First-principles data

compound & symmetry & system & functional & remark & result & lab value \\
\hline
monoclinic MgSn2HgTe4 & P2/m & - & HSE06 & - & density of states within about 0.4 eV of the Fermi level 0.234 states/eV per atom & - \\
monoclinic fergusonite LuNbO4 & - & Ag dopant on a Nb site, 1 out of 4 & SevenNet-0 (machine-learned potential) & - & substitution energy 11.9 eV & - \\
hexagonal Ba4Rh2AuZn & P-6m2 & (11-20) slab, 11.3 Å thick film & HSE06 & - & work function 2.5 eV & - \\
LaCoIrGe2 & I-4m2 & - & PBEsol & - & lowest optical phonon at the zone centre (negative if imaginary) 112.0 cm⁻¹ & - \\
monoclinic Rh3IrGe4 & Pm & neutral antisite Ge on the Ir sublattice, 32 atoms per supercell, pure elements as reference & vdW-DF-cx & doubtful: it includes the strain energy of another functional's geometry & formation energy 1.0 eV & - \\
Nb3Cu2 & I4/mmm & (110) surface, 6.9 Å film & PBEsol & - & density of states within about 0.2 eV of the Fermi level 0.873 states/eV per atom & - \\
monoclinic Ti2TaNbO8 & Cm & N dopant on an O site (site 1 of 8), 1 out of 32 & N12 & doubtful: it includes the strain energy of another functional's geometry & substitution energy 2.5 eV & - \\
V2Ni13 & P-1 & (100) surface, 8.5 Å film & LDA & doubtful: it includes the strain energy of another functional's geometry & surface energy 3.1 J/m2 & - \\
monoclinic Sc4SbBi3 & P2/c & (110) slab, 10.6 Å thick film & r2SCAN+SOC & - & surface energy 0.8 J/m2 & - \\
tetragonal Cu7GaSi2 & I4/mmm & (100) slab, 5.9 Å thick film & PBEsol & doubtful: the cells may differ in a second way, such as a distortion that only some of them made, so their differences needn't come from the stated change & surface energy 1.3 J/m2 & - \\
RhIr2Te6 & C2/m & (110) surface, 7.9 Å film & PBEsol & - & surface energy 1.2 J/m2 & - \\
tetragonal ZrTe & P4/nmm & 2D sheet, 1L nanosheet & sX-LDA & - & computed band gap 0.0 eV & - \\
D022 Pd3In & - & Be dopant on a Pd site (site 2 of 2), 1 out of 24 & r2SCAN+SOC & - & substitution energy 0.6 eV & - \\
tetragonal AgAl3 & P4/nmm & (100) slab, 8.6 Å thick film & HSE06 & - & density of states within about 0.2 eV of the Fermi level 0.357 states/eV per atom & - \\
rhombohedral Ba2BiTaO6 & R-3 & Al dopant on a Ta site, 1 out of 4 & r2SCAN & - & computed widest gap near the Fermi level 1.697 eV; computed gap between filled and empty levels 0.312 eV & Ba2BiTaO6 (R-3): band gap 3.2 eV (film, 40 nm, optical absorption) \\
hexagonal Hf3C2Sb & P6_3/mmc & - & r2SCAN & - & lattice constant a 3.366 Å; lattice constant c 19.15 Å & - \\
SrRhNiGa2 & I-4m2 & neutral Sr-on-Rh antisite, 25-atom cell, from the pure elements & HSE06 & doubtful: it includes the strain energy of another functional's geometry & formation energy 4.6 eV & - \\
BaNiF6 & R-3m & (11-20) surface, 7.3 Å film & r2SCAN+rVV10 & - & computed smallest direct gap 2.251 eV & - \\
monoclinic InSb5Se4Te5 & Cm & 2D sheet, 1L nanosheet & MACE-MPA-0+D3(BJ) (machine-learned potential) & - & formation energy -0.2 eV/atom & - \\
orthorhombic Rh3Ni2Pt2 & Cmcm & - & LDA & - & net magnetic moment 0.0 μB/atom & - \\
rhombohedral NiCuAl3 & R3m & (11-20) slab, 5.5 Å thick film & EAM (force field) & - & surface energy 1.3 J/m2 & - \\
tetragonal In4GaP4As & I-4m2 & neutral In vacancy defect (next to 4 P), supercell of 30 atoms & DD-RSH-CAM & doubtful: the moment doesn't fit the electron count, so bands are partly filled on this k-mesh & computed widest gap near the Fermi level 0.218 eV; computed gap between filled and empty levels 0.000 eV; net spin moment of the cell 2 μB; largest spin moment on one atom 0.419 μB & - \\
monoclinic LuVO4 & C2/c & La dopant on a Lu site, 1 out of 4 & rSCAN & doubtful: it includes the strain energy of another functional's geometry & substitution energy 0.1 eV & - \\
ZrTeHI & R3m & sheet, 1 layer & HISS & doubtful & ionization energy 5.0 eV & - \\